Computed values

According to HSE, monoclinic ordered K₀.₅Na₀.₅InAs in P2₁/m (superlattice period 2 + 2) has a volume of 29.2 Å^3/atom.
According to r²SCAN, AgAuC2O6 in R32 (2 + 2 superlattice) has a volume of 11.6 Å^3/atom.
At the r²SCAN level, tetragonal MoPd₂ in I4/mmm shows a volume of 14.9 Å^3/atom.
According to r²SCAN, rhombohedral Sr₃Pb₃Sn₂O₂ in R-3m (superlattice period 1 + 1) has a volume of 26.5 Å^3/atom.
According to SevenNet-0 (machine-learned potential), W4Ir2PtAg in Pmm2 has a volume of 15.6 Å^3/atom.
At the PET-OMAD-S (machine-learned potential) level, Nb5Pd in P4/mmm shows a volume of 17.1 Å^3/atom.
At the rev-vdW-DF2 level, LiTlCl4 in C2/m shows a volume of 24.0 Å^3/atom.
According to HSE, orthorhombic Ti₂AgAu in Pmm2 (superlattice period 3 + 3) has a volume of 17.1 Å^3/atom.
At the GGA-PBEsol level, tetragonal AuAg₂S₂ in I4/mmm shows a volume of 19.8 Å^3/atom.
According to rev-vdW-DF2, tetragonal lead(II) oxide has a volume of 20.5 Å^3/atom. When it is measured, the volume is 19.64 Å³/atom (diffraction).
At the MACE-MPA-0 (machine-learned potential) level, orthorhombic MgIrRuCoC in Pmm2 (superlattice period 4 + 4) shows a volume of 12.5 Å^3/atom.
At the PET-OMat-S (machine-learned potential) level, hexagonal YNi₂Sb in P6₃/mmc shows a volume of 17.7 Å^3/atom.